Computed values

Ga2B2P3Sb in P1, Si substituting for P (site 2 of 6), 1 in 12 | LDA (remark: doubtful: it includes the strain energy of another functional's geometry) | substitution energy 0.9 eV
In₆Al₅GeP₁₀Sb₂ in P3m1, dopant pair: middle | r2SCAN | average DOS within approximately ±0.4 eV of the Fermi level 0.111 states/eV per atom
AgIn₃Sn₂S₈ in R3m, P substitutional on Sn (6-fold site), site fraction 1/4 | HSE06 (remark: doubtful: it includes the strain energy of another functional's geometry) | substitution energy 1.2 eV
ordered PbSe₀.₈Te₀.₂ in Immm, (100) surface, 8.7 Å thin film | PBEsol | ionization energy 4.4 eV
YCu₄Ga in Cmmm, Zn substitutional on Ga, site fraction 1/6 | PBEsol | substitution energy 0.5 eV
SrPtIn in Pnma, (010) surface, 4.5 Å film | r2SCAN (remark: doubtful) | average DOS within approximately ±0.2 eV of the Fermi level 0.360 states/eV per atom
FeIr4Al3 in P4/mmm, neutral Al vacancy (site 3 of 3), 32-atom cell | HSE12s | average DOS within approximately ±0.4 eV of the Fermi level 0.123 states/eV per atom | spin polarisation in the vicinity of the Fermi level 19.66 % | total spin magnetic moment of the cell 18.27 μB | max. atomic spin moment m_s 3.872 μB
LuTeH in P6̄m2 | HSE06 | calculated bandgap 2.1 eV
Y₆AsSb₅ in C2/m, (010) surface, 12.8 Å thin film | PBEsol | average DOS within approximately ±0.2 eV of the Fermi level 0.285 states/eV per atom
CsKMgPb in Ama2, Ba substitutional on K, site fraction 1/8 | r2SCAN | a 6.695 Å | cell length b 9.146 Å | cell parameter along the c axis 11.66 Å | ⟨d⟩ from the doped site to its 15 NNs 4.305 Å | volume change per atom -0.831 %
Nb₂CuSi₂ in Immm, (100) surface, 3.7 Å thin film | HSE06 | WF 4.1 eV
MnCo₂ in Cmcm | PBEsol+DMFT | largest long-lived d-shell local moment in the paramagnetic state 0.513 μB | maximum short-time (τ = 0) d-shell moment 2.145 μB | quasiparticle mass renormalization 1.586
AuF₂ in Cmce, free-standing 2D crystal, 2 ML | r2SCAN+D3(BJ) | WF 6.2 eV
LiInPb₂O₆ in R3, neutral antisite In on the Pb sublattice (site 2 of 2), relative to the pure elements, supercell of 30 atoms | AM05 (remark: doubtful: it includes the strain energy of another functional's geometry) | E_f -0.2 eV
BiSb₃Te₆ in Imm2 | r2SCAN | calculated bandgap 0.0 eV [lab value: BiSb3Te6 (alloy, R-3m): band gap 0.17 eV (FTIR absorption edge)]
Mg₂Si in Pnma, Ca substitutional on Mg (13-fold site), site fraction 1/32 | HSE06 | average DOS within approximately ±0.4 eV of the Fermi level 0.130 states/eV per atom
Cs₂CoSe₂F in P3̄m1 | PBEsol+DMFT | calculated bandgap 0.6 eV
Hf₃Nb₃TiC₇ in Cm, neutral antisite Nb on the Hf sublattice (site 3 of 3), 42 atoms per supercell | r2SCAN | average DOS within approximately ±0.4 eV of the Fermi level 0.256 states/eV per atom
hexagonal Ga₂S₃ in P6₁, Co substitutional on Ga (site 1 of 2), site fraction 1/12 | HSE06 | substitution energy 1.0 eV
InAl₂AsSb₂ in Imm2, (100) surface, 10.8 Å thin film | PBEsol+D3 | electron affinity 4.1 eV
Ni₃P in Cmcm, (001) surface, 16.4 Å thin film | HSE06 | WF 4.2 eV
La₂Ni₂Ga in C2/c, Cd substitutional on Ga, site fraction 1/6 | BEEF-vdW (remark: doubtful: it includes the strain energy of another functional's geometry) | substitution energy 0.8 eV
UCu2Si2 in P4/nmm | HSE06 | average DOS within approximately ±0.4 eV of the Fermi level 0.264 states/eV per atom | spin polarisation in the vicinity of the Fermi level 19.40 % | max. atomic spin moment m_s 2.012 μB [lab value: UCu2Si2 (I4/mmm): ordered moment 2 μB (for U, neutron powder diffraction)]
Sc₂Rh₃Ga in P3̄m1 | optB88-vdW | average DOS within approximately ±0.4 eV of the Fermi level 0.340 states/eV per atom
Nb₂PtRh₅ in P4/mmm, far configuration | WC (remark: doubtful: the average over energy may be far from the value at the Fermi level itself, and can even change the other way) | average DOS within approximately ±0.4 eV of the Fermi level 0.603 states/eV per atom
ScTi₂PtN in I4/mcm, (100) surface, 5.7 Å thin film | PBEsol+DMFT | largest long-lived d-shell local moment in the paramagnetic state 0.244 μB | maximum short-time (τ = 0) d-shell moment 1.611 μB | quasiparticle mass renormalization 1.220
Zr₂Fe₃Si in P6₃/mmc, (101̄0) surface, 12.8 Å thin film | HSE06 | average DOS within approximately ±0.2 eV of the Fermi level 0.327 states/eV per atom | spin polarisation in the vicinity of the Fermi level -9.81 % | max. atomic spin moment m_s 3.236 μB
SrZn2Al6 in P4/mmm, neutral Sr vacancy, 36-atom cell, from the pure elements | HSE06 (remark: doubtful: it includes the strain energy of another functional's geometry) | E_f 2.3 eV
Mg2SiO4 in Cmc21, Mn substituting for Si, 1 in 6 | HSE06 | calculated maximum gap around the Fermi energy 3.703 eV | calculated energy gap between occupied and unoccupied states 3.703 eV | total spin magnetic moment of the cell 3 μB | max. atomic spin moment m_s 2.697 μB [lab value: undoped Mg2SiO4 (forsterite, Pnma): band gap 7.8 eV]
MgY₃Zn₄ in R3̄m, Mn substitutional on Mg, site fraction 1/4 | HSE06 (remark: doubtful: it includes the strain energy of another functional's geometry) | substitution energy 0.4 eV
WTiO₄ in P2₁2₁2, (010) surface, 9.9 Å thin film | r2SCAN | electron affinity 4.6 eV
ZrTa₂Ir₂Ga₂ in R3̄m, (101̄1) surface, 3.7 Å thin film | r2SCAN+SOC | average DOS within approximately ±0.2 eV of the Fermi level 1.011 states/eV per atom